Computed values

GePb2S3 [#164], +1.2% biaxial strain parallel to (0001) by DFT (PBEsol) -> lattice strain Δd/d_0 of the (0001) planes -1.159 %
HNaO [#57] by DFT (PBEsol) -> electron effective mass 0.43 m₀
anatase O2Ti [#141], uniaxial [001] strain of +2.4% by DFT (PBEsol) -> length of lattice vector a 3.746 angstrom, lattice parameter c 9.781 angstrom, crystal density 3.865 g/cm3, mean nearest-neighbour distance 1.925 angstrom, shortest O–neighbor distance in the first coordination shell 1.925 angstrom, largest O–ligand distance in the first coordination shell 2.003 angstrom; vs lab value: unstrained O2Ti (anatase, I41/amd): a = 3.784, c = 9.515 Å, density 3.9 g/cm³ (theoretical density)
NaCl-type BiGd, +1.6% biaxial (111) strain at constant perpendicular cell length by DFT (PBEsol) -> largest on-site spin moment 6.777 μ_B, strain-induced change in total energy 5.426 meV/atom, mean in-plane normal stress in the tension-positive convention 1.869 GPa
C2SiTi [#186], under 5 GPa pressure by PET-OMat-S (machine-learned potential) -> V/N 11.6 Å^3/atom
AlGa5Sb6 [#156], under 4.5 GPa pressure by MACE-MPA-0 (machine-learned potential) -> V/N 27.7 Å^3/atom
ordered Hf0.5Ti0.5NiSn [#31], +1.5% biaxial strain parallel to (100) by DFT (PBE) -> strain-induced change in total energy 5.967 meV/atom, mean in-plane normal stress in the tension-positive convention 3.373 GPa
CoNi3Pt4Si8 [#6], +2.4% [001] uniaxial strain, lateral dimensions fixed by DFT (PBE) -> density of states within about 0.4 eV of the Fermi energy 0.298 states/eV per atom, strain-induced change in total energy 6.109 meV/atom, uniaxial stress (+ tensile, − compressive) 5.846 GPa
wurtzite GaAs [P63mc] by DFT (PBEsol) (remark: doubtful: the gap is so narrow that the bands may be crossed or inverted) -> theoretical smallest direct gap 0.095 eV; vs lab value: GaAs (F-43m): band gap 1.43 eV (bulk)
GaIn10Sn [#5], +1.2% biaxial strain parallel to (001) by r2SCAN meta-GGA -> density of states within about 0.4 eV of the Fermi energy 0.461 states/eV per atom
Co3Pd [#187] by EAM (force field) -> G_VRH 56.89 GPa, VRH-averaged elastic modulus E 154.2 GPa, elastic constant C11 258.8 GPa, elastic constant C12 157.5 GPa, elastic constant C13 121.3 GPa, elastic constant C33 281.9 GPa
MoTeSe [R3m], +3% biaxial strain in the (0001) plane, other dimensions held by DFT (PBEsol) -> theoretical smallest direct gap 1.128 eV
rutile O2Sn [#136], uniaxial [001] strain of -1.5% by DFT (PBEsol) -> V/N 12.2 Å^3/atom; vs lab value: unstrained O2Sn (P42/mnm): volume 11.92 Å³/atom (diffraction)
ScTaVZr [#25], +0.75% biaxial strain parallel to (001) by revPBE -> theoretical energy band gap 0.00 eV
Ag2GeMgS4 [#82] by PBE0@PBE -> theoretical smallest direct gap 3.005 eV
O4TiV [#47], -1.5% biaxial strain parallel to (001) by DFT (PBE) -> length of lattice vector a 2.866 angstrom, b 6.436 angstrom, lattice parameter c 6.579 angstrom, crystal density 4.455 g/cm3, mean nearest-neighbour distance 1.925 angstrom, shortest Ti–neighbor distance in the first coordination shell 1.912 angstrom